Calculated properties

## orthorhombic perovskite calcium ruthenium trioxide
r²SCAN results
mean atomic volume: 11.3 Å3/atom
measured: volume = 11.29 Å³/atom (diffraction)

## Sc3InGa2N6 (R3, rhombohedral)
MACE-MPA-0 (machine-learned potential) results
mean atomic volume: 13.7 Å3/atom